- tetragonal MoNi (P4/mmm), on the lattice of MoIr: PET-OMat-S (machine-learned potential) (remark: without LO-TO splitting) top optical phonon 147 cm⁻¹
- cubic MgHf3As4 (Pm-3m): r2SCAN (remark: without LO-TO splitting) top optical phonon 252 cm⁻¹
- Ca2Pt3Sb (R-3m): MACE-MPA-0 (machine-learned potential) (remark: without LO-TO splitting) top optical phonon 206 cm⁻¹
- monoclinic PdAu4Sn (C2/m), +2.25% biaxial strain in the (010) plane, other dimensions held: PBEsol (remark: without LO-TO splitting) top optical phonon 130 cm⁻¹
- B4N2PAs (P3m1), +2.25% shear strain between [11-20] and [0001]: r2SCAN (remark: without LO-TO splitting) top optical phonon 1003 cm⁻¹
- rhombohedral Na3TeO3F3 (R3): r2SCAN (remark: without LO-TO splitting) top optical phonon 789 cm⁻¹
- tetragonal SrGaAlS4 (P4/nbm): Hartree-Fock (remark: without LO-TO splitting) top optical phonon 507 cm⁻¹
- tetragonal InGa2AlAs4 (I-42m): PET-OMAD-S (machine-learned potential) (remark: without LO-TO splitting) top optical phonon 354 cm⁻¹
- zincite (ZnO), +1.6% biaxial strain in the (11-20) plane, other dimensions held: PBEsol (remark: without LO-TO splitting) top optical phonon 513 cm⁻¹ [observed: ZnO (P63mc): highest zone-centre phonon = 552 cm⁻¹ (the silent B1 mode, at 10 K, by inelastic neutron scattering, on a single crystal)]
- Al4Te3SeAt4 (P1), at 2 GPa: r2SCAN+D3(BJ) (remark: without LO-TO splitting) top optical phonon 399 cm⁻¹
- orthorhombic Ta3W5 (Cmmm): PBEsol (remark: without LO-TO splitting) top optical phonon 211 cm⁻¹
- tetragonal ReAlSn (I4mm): PBEsol (remark: without LO-TO splitting) top optical phonon 357 cm⁻¹